Computed values

[SCAN+rVV10] chromium phosphorus tetrasulfide [#12]: maximum local spin moment = 2.915 μ_B; vs measured: ordered moment 2.8 μB (for Cr, 3 K, neutron powder diffraction)
[DFT-PBEsol] Mg2Er Laves phase(10-10) surface, 5.3 Å slab: mean density of states in a window of roughly ±0.2 eV centred on EF = 3.420 states/eV per atom, near-EF spin polarization = -68.66 %, maximum local spin moment = 2.349 μ_B
[DFT-PBEsol] AgTlS [Pnma], (010) surface, 6.5 Å film: average nearest-neighbor distance ⟨dNN⟩ = 2.591 Å, distance between the top and bottom atomic planes of the slab = 4.717 Å, minimum distance between any two atoms = 2.378 Å
[GAM] Hf2Te3Se [#6] (remark: doubtful: it includes the strain energy of another functional's geometry): HfSe2–HfTe2 mixing energy (R-3m endmembers as reference) = 1.726 meV/atom